Computed values

| formula | symmetry | case | method | remark | result | observed |
|---|---|---|---|---|---|---|
| cubic Co5Nb | F-43m | under 6 GPa pressure | DFT-PBEsol | without LO-TO splitting | highest optical phonon frequency at Γ 441 cm-1 | - |
| tetragonal AgNiPtZn | I-4m2 | same cell size and shape as MgPtNiZn | DFT (r2SCAN) | - | ħω_p,c 6.926 eV; ρ_0λ averaged over transport directions 9.342 10⁻¹⁶ Ω m²; resistivity–mean free path product in the basal plane 10.11 10⁻¹⁶ Ω m²; ρ_0 × λ (∥ c) 8.110 10⁻¹⁶ Ω m² | - |
| tetragonal Al3Ni2Ru | P4/mmm | - | PET-OMat-S (machine-learned potential) | - | Hill shear modulus 90.11 GPa; isotropic Young's modulus in the Voigt–Reuss–Hill (VRH) scheme 229.1 GPa; elastic stiffness constant C11 241.9 GPa; elastic stiffness constant C12 133.3 GPa; elastic stiffness constant C13 116.9 GPa; elastic stiffness constant C33 283.9 GPa | - |
| orthorhombic Au2Rb2SSe3 | Amm2 | - | DFT (LDA) | - | energy relative to the composition-weighted average of RbAuS2 and RbAuSe2 in their P4/mbm forms 2.508 meV/atom | - |
| D019 Ir3W | P63/mmc | - | TPSS | - | ΔH_f -0.35 eV/atom | - |
| tetragonal AuCa2NNi | P4/mmm | - | DFT (r2SCAN) | - | ΔH_f -0.77 eV/atom | - |
| cubic Al2RuTi | F-43m | - | DFT (r2SCAN) | - | minimum optical phonon frequency ω_min at the Γ point (imaginary modes negative) 193.8 cm-1; mean κ_lat (T = 300 K) 14.73 W m-1 K-1; κ_l,avg (300 K, no isotope scattering) 15.19 W m-1 K-1 | - |
| Hg3Te2Cl2 | I213 | - | hybrid DFT (HSE06) | - | volume 31.4 Å³/atom | volume = 29.01 Å³/atom (diffraction) |
| B19 NbPt | - | +1.6% uniaxial deformation along [001] | DFT-PBEsol | - | minimum optical phonon frequency ω_min at the Γ point (imaginary modes negative) 93.04 cm-1 | - |
| monoclinic BGaNSb | Cm | - | DFT (r2SCAN) | - | volume 15.1 Å³/atom | - |
| tetragonal Hf2Ir | P4/mmm | - | MACE-MPA-0 (machine-learned potential) | - | ΔH_f -0.61 eV/atom | - |
| tetragonal LaRh2TiZn | I-4m2 | - | PBEsol+DMFT | - | calculated band-gap energy 0.00 eV | - |
| monoclinic Ag2AsBaSbSr | C2/m | - | r2SCAN+SOC | doubtful: it includes the strain energy of another functional's geometry | ΔH_f -0.91 eV/atom | - |
| rock-salt LaN | Fm-3m | - | DFT (r2SCAN) | - | volume 18.6 Å³/atom | volume = 18.62 Å³/atom (diffraction) |
| trigonal Al5As3InSb3 | P3m1 | - | DFT-PBEsol | - | transverse elastic wave velocity in the polycrystal 2.682 km/s; θ_D^el 297.0 K | - |
| Ti4GaC2P | P-6m2 | - | DFT (r2SCAN) | - | phonon-limited basal-plane resistivity at 300 K 20.46 μΩ cm; phonon-limited electrical resistivity ρ_c at 300 K 51.83 μΩ cm; electron-phonon coupling strength λ 0.381; electronic mean free path at T = 300 K 5.264 nm | - |
| orthorhombic PtSi3Ti4 | Cmmm | - | PET-MAD-S 1.6 (machine-learned potential) | - | Hill shear modulus 83.93 GPa; isotropic Young's modulus in the Voigt–Reuss–Hill (VRH) scheme 213.9 GPa; ν (Hill average) 0.275; polycrystalline P-wave velocity 6.317 km/s; transverse elastic wave velocity in the polycrystal 3.522 km/s; θ_D^el 479.4 K | - |
| tetragonal BeCu2 | I4/mmm | - | LAK | - | electronic DOS in a window of about ±0.2 eV centered on the Fermi energy 0.258 states/eV per atom | - |
| tetragonal B2NP | I-42d | - | DFT (r2SCAN) | - | ΔH_f -0.46 eV/atom | - |
| trigonal Ag2FrRbTe2 | P-3m1 | - | DFT (r2SCAN) | - | ΔH_f -0.76 eV/atom | - |
| zinc-blende BeSe | - | - | PET-MAD-S 1.6+D3(BJ) (machine-learned potential) | - | mean κ_lat (T = 300 K) 111.2 W m-1 K-1; κ_l,avg (300 K, no isotope scattering) 266.2 W m-1 K-1 | - |
| tetragonal Pt3Ti5 | P-4m2 | - | PET-MAD-S 1.6 (machine-learned potential) | - | ΔH_f -0.87 eV/atom | - |
| tetragonal GaHfPdRu | I-4m2 | - | DFT-PBEsol | - | minimum optical phonon frequency ω_min at the Γ point (imaginary modes negative) 133.3 cm-1; phonon-limited basal-plane resistivity at 300 K 81.65 μΩ cm; phonon-limited electrical resistivity ρ_c at 300 K 5.586 μΩ cm; electron-phonon coupling strength λ 0.239; electronic mean free path at T = 300 K 11.37 nm | - |
| tetragonal GeSiTi2Zr2 | P4mm | - | HISS | - | minimum optical phonon frequency ω_min at the Γ point (imaginary modes negative) 139.8 cm-1 | - |
| ScPdPtZn | F-43m | - | PET-OMat-S (machine-learned potential) | doubtful: the cell is unstable against strain in DFT | elastic stiffness constant C11 121.2 GPa; elastic stiffness constant C12 136.6 GPa; elastic stiffness constant C44 55.52 GPa | - |
| trigonal C6MoSi2W3 | P3m1 | - | DFT (r2SCAN) | - | electronic DOS in a window of about ±0.4 eV centered on the Fermi energy 0.463 states/eV per atom | - |
| orthorhombic AsCaMgSbSr | Cmc21 | - | DFT-PBEsol | - | K_0 40 GPa | - |
| tetragonal Al3CuPd4 | P4/mmm | - | MS1 | - | electronic DOS in a window of about ±0.2 eV centered on the Fermi energy 0.353 states/eV per atom | - |
| cubic Ag5Ca | F-43m | - | PET-OMat-S (machine-learned potential) | without LO-TO splitting | highest optical phonon frequency at Γ 226 cm-1 | - |
| TaWMo2As4 | Amm2 | - | DFT-PBEsol | - | electronic DOS in a window of about ±0.2 eV centered on the Fermi energy 0.403 states/eV per atom; Hill shear modulus 117.3 GPa; isotropic Young's modulus in the Voigt–Reuss–Hill (VRH) scheme 294.7 GPa; ν (Hill average) 0.257; polycrystalline P-wave velocity 5.700 km/s; transverse elastic wave velocity in the polycrystal 3.262 km/s | - |
| orthorhombic NiPtSr | Imma | - | SevenNet-0 (machine-learned potential) | without LO-TO splitting | highest optical phonon frequency at Γ 194 cm-1 | - |
| Cs2NaTaTeSe3 | Cm | - | DFT (r2SCAN) | - | calculated band-gap energy 2.06 eV | - |